According to DFT-r2SCAN, CaCu4In (F-43m) (+1% biaxial strain in the (110) plane) has a calculated Eg of 0.00 eV.
According to DFT-HSE06, wadsleyite (Mg2SiO4) has a calculated smallest valence-to-conduction band gap at the same k-point of 6.646 eV and a median photon energy hν for optical transitions of 14.69 eV. Experimentally, Mg2SiO4 (forsterite, Pnma) has a band gap of 8.7 eV (300 K, normal-incidence specular reflectance).
According to DFT-r2SCAN, CuAu5In2 (Pmm2) has a cell volume per atom of 17.8 Å³ per atom.
According to r2SCAN+D3(BJ), NbSn2Te3SSe2 (Cm) has a calculated Eg of 0.00 eV.
According to DFT-r2SCAN, K3MnCl5 (I4/mcm) (spins alternating (101) planes) has a largest atomic spin magnetic moment of 4.373 μ_B and a total energy relative to the ferromagnetically initialized calculation of -1.35 meV per Mn atom.
At the DFT-r2SCAN level, Gd3SbO7 (Cmcm) shows a total magnetic moment per atom of 1.91 μ_B/atom.
At the DFT-HSE06 level, SrBiFeNbO6 (R3) shows a largest atomic spin magnetic moment of 3.593 μ_B.
At the MACE-MPA-0 (machine-learned potential) level, Cu2CdSiS2Se2 (Fmm2) (remark: without LO-TO splitting) shows a highest phonon wavenumber at q = 0 (without LO–TO splitting) of 425 cm⁻¹.
At the DFT-r2SCAN level, LaIrInGa4 (P4/mmm) (remark: doubtful: it includes the strain energy of another functional's geometry) shows a ΔEf of -0.59 eV atom⁻¹.
At the PET-OMat-S (machine-learned potential) level, KHf2Cl6 (P-31m) (remark: without LO-TO splitting) shows a highest phonon wavenumber at q = 0 (without LO–TO splitting) of 281 cm⁻¹.
According to GFN1-xTB (tight binding), Nb (R-3m) has a cell volume per atom of 19.2 Å³ per atom. Experiment gives Nb (Im-3m) a volume of 18.56 Å³/atom (diffraction).
At the DFT (LDA) level, ordered GaTe0.5Se0.5 (P-3m1) (P-3m1 order with 17% unlike pairs) shows a cell volume per atom of 26.2 Å³ per atom.
According to DFT-r2SCAN, GeC (R3m) has a calculated density of 5.892 g/cm³, a mean nearest-neighbour distance of 1.977 angstrom, an a-axis length of 3.228 angstrom, a c-axis length of 71.39 angstrom and an average nearest-neighbor distance at the 4-coordinate Ge site of 1.979 angstrom.
According to PET-OMAD-S (machine-learned potential), IrGe (Pnma) has a cell volume per atom of 15.4 Å³ per atom. As measured, IrGe (Pnma) has a volume of 15.37 Å³/atom (diffraction).
According to LAK, Ag3AsS4 (I-42m) has a calculated smallest valence-to-conduction band gap at the same k-point of 1.092 eV.
At the DFT-r2SCAN level, Sr2PtNi3 (R-3m) shows a calculated density of 8.664 g/cm³, a mean nearest-neighbour distance of 2.791 angstrom, an a-axis length of 5.271 angstrom, a c-axis length of 13.06 angstrom and an average nearest-neighbor distance at the 16-coordinate Sr site of 3.137 angstrom.
According to PET-OMAD-S+D3(BJ) (machine-learned potential), SrCaMgPAs (Cmc21) has a frequency of the lowest Γ-point optical mode (negative values denote imaginary frequencies) of 81.76 cm⁻¹.
According to PET-MAD-S 1.6 (machine-learned potential), ordered AgInS1.5Te0.25Se0.25 (P1) has a B0 of 42 GPa.
At the DFT-PBEsol level, Pd6SiC2 (P-6) (on the lattice of Ti6SiC2) shows a DOS within ~0.2 eV of EF of 0.267 states/eV per atom.
At the DFT-PBEsol level, FeIn2 (Fddd) (remark: not the ground state) shows a total magnetic moment per atom of 0.61 μ_B/atom.
At the DFT (LDA) level, TlZn2I5 (C2) shows a calculated Eg of 2.91 eV.
According to DFT-r2SCAN, Ti8Fe6CoIr (I4/mmm) (remark: doubtful) has a cell volume per atom of 13.3 Å³ per atom.
According to DFT-r2SCAN, V2PdAuS4 (P-3m1) has a DOS within ~0.4 eV of EF of 0.408 states/eV per atom.
At the DFT-r2SCAN level, GeSi13 (Cm) shows a cell volume per atom of 20.3 Å³ per atom.